Calculated properties

C4H4I2CdN2 (space group C2/c)
functional: DD-r2SCANH+SOC
theoretical electronic band gap: 3.7 eV

CdTiGa2 (space group P4/mmm, tetragonal)
functional: DFT-PBEsol
c13: 66.78 GPa
c33: 187.8 GPa
c44: 47.65 GPa
ν_VRH: 0.279
longitudinal wave velocity of the polycrystalline aggregate: 4.830 km s⁻¹
shear sound speed (polycrystalline): 2.673 km s⁻¹

Ti5Ga2N3 (space group R-3m, rhombohedral), P = 6 GPa
functional: DFT-PBEsol
cell volume per atom: 12 Å³/atom

NaCaTlGe (space group F-43m, cubic)
functional: DFT-r2SCAN
remark: doubtful: the gap is so narrow that the bands may be crossed or inverted
theoretical electronic band gap: 0.1 eV

Ta3W2CN4 (space group P3m1, trigonal)
functional: DFT-PBEsol
ΔHf: -0.9 eV per atom

Cu2Zn3Ga3 (space group R32, rhombohedral), constrained to the Ag2Zn3Ga3 lattice
functional: DFT (LDA)
DOS within ~0.2 eV of EF: 0.217 states/eV per atom

3R-molybdenum diselenide, -1% strain applied along the [0001] axis
functional: vdW-DF-cx
conduction-band effective mass: 0.60 m0
observed: MoSe2 (1H monolayer, P63/mmc): electron mass 0.8 m_e (monolayer, temperature dependence of Shubnikov-de Haas oscillation amplitude)

MoWCo4Ni2 (space group Cmmm, orthorhombic), biaxial ε∥ = -2.4%, (010) plane
functional: DFT-HSE06
theoretical electronic band gap: 0.0 eV

Ba4TeSI2 (space group Imma, orthorhombic)
functional: MACE-MPA-0 (machine-learned potential)
G_VRH: 13.04 GPa
Hill-averaged Young's modulus: 33.54 GPa
highest Γ-point phonon frequency of the simulation cell: 151.3 cm^-1
energy difference ΔE with respect to the P2/m ordered configuration: 10.67 meV/atom
ν_VRH: 0.286
longitudinal wave velocity of the polycrystalline aggregate: 2.985 km s⁻¹

SrMgAg2In2 (space group P-3m1, trigonal), biaxial ε∥ = +0.5%, (0001) plane
functional: DFT-r2SCAN
theoretical electronic band gap: 0.0 eV

La2Co2Pb (space group R-3m)
functional: DFT-HSE06
ΔHf: 0.2 eV per atom

Y2Zr2S7 (space group Fd-3m, cubic)
functional: DFT-PBEsol
cell volume per atom: 23 Å³/atom

Y2CoPt3Si4 (space group P-4m2, tetragonal)
functional: DFT-r2SCAN
crystal density: 9.322 g/cm^3
average nearest-neighbor distance ⟨dNN⟩: 2.554 Å
unit-cell parameter a: 4.112 Å
cell parameter along the c axis: 9.846 Å
average nearest-neighbor distance at the 4-coordinate Co site: 2.399 Å

Hf3Co4Al (space group R-3m, rhombohedral)
functional: rev-vdW-DF2
DOS within ~0.2 eV of EF: 0.591 states/eV per atom
near-EF spin polarization: 8.55 %
maximum local spin moment: 0.885 μ_B

InAu2SnBi (space group C2/m, monoclinic)
functional: r2SCAN+SOC
remark: doubtful: it includes the strain energy of another functional's geometry
ΔHf: -0.1 eV per atom

UPt4Cd (space group F-43m, cubic)
functional: MS1
remark: not the ground state
theoretical electronic band gap: 0.0 eV

C9H9ClO3 (space group P21), at 2 GPa
functional: MACE-MPA-0+D3(BJ) (machine-learned potential)
remark: doubtful: it relaxed to a cell whose proportions differ from the given one's by over 8%
cell volume per atom: 9 Å³/atom
observed: C9H9ClO3 (P21) at ambient pressure: volume 10.29 Å³/atom (122 K, diffraction)

In3Al2P3As2 (space group R3m, rhombohedral), P = 2 GPa
functional: DFT-PBEsol
conduction-band effective mass: 0.08 m0

AlAg (space group Pmma, orthorhombic)
functional: DFT-r2SCAN
remark: doubtful
Fermi velocity averaged over the Fermi surface: 9.417 10⁵ m/s

Mg2HgZnS4 (space group R3m, rhombohedral), R3m configuration, 30% heteroatomic pairs
functional: DFT-PBEsol
relative energy vs. the R3m ordering with 20% heteroatomic pairs: 0.950 meV/atom

FeRhNi4 (space group Amm2, orthorhombic), +2% biaxial (001) strain at constant perpendicular cell length
functional: BEEF-vdW
DOS within ~0.2 eV of EF: 0.966 states/eV per atom
near-EF spin polarization: -65.36 %
maximum local spin moment: 2.889 μ_B

YScGa2N4 (space group I-4m2, tetragonal)
functional: RPA@r2SCAN
ΔHf: -1.0 eV per atom

SrPdS (space group I41md)
functional: PET-OMat-S (machine-learned potential)
lowest zone-center optical phonon frequency (negative if imaginary): 60.01 cm^-1

As2TeO6 (space group Aea2)
functional: SCAN
mh* (harmonic average over directions): 2.566 m0

BaTiO3 (barium titanate) (space group I4/m, tetragonal)
functional: AK13
mh* (harmonic average over directions): 2.838 m0

LaN (lanthanum nitride) (space group Fm-3m, cubic), constrained to the ThN lattice
functional: CHGNet 0.3.0 (machine-learned potential)
B0: 154 GPa
observed: LaN (rocksalt (B1), Fm-3m): bulk modulus 135 GPa (powder, 300 K, high-pressure XRD)

CdI2 (cadmium iodide), freestanding sheet
functional: DFT-PBEsol
conduction-band effective mass: 0.45 m0

Sr2TeI2 (space group R-3m)
functional: r2SCAN+D3(BJ)
ΔHf: -2.1 eV per atom

C6H10Cl4N4Sn (space group P-1), at 2 GPa
functional: HSE06+D3
theoretical minimum direct band gap: 2.397 eV

YHfNi2 (space group P4/mmm, tetragonal), constrained to the YHfIr2 lattice
functional: DFT-r2SCAN
average nearest-neighbor distance ⟨dNN⟩: 2.802 Å
average nearest-neighbor distance at the 13-coordinate Ni site: 3.004 Å

LiSmPd2P2 (space group P-3m1, trigonal), +2.4% strain applied along the [1-100] axis
functional: CHGNet 0.3.0 (machine-learned potential)
cell volume per atom: 17 Å³/atom

MnNi5In4 (space group P4/mmm, tetragonal)
functional: DFT-r2SCAN
DOS within ~0.2 eV of EF: 0.526 states/eV per atom
near-EF spin polarization: -14.93 %
maximum local spin moment: 3.654 μ_B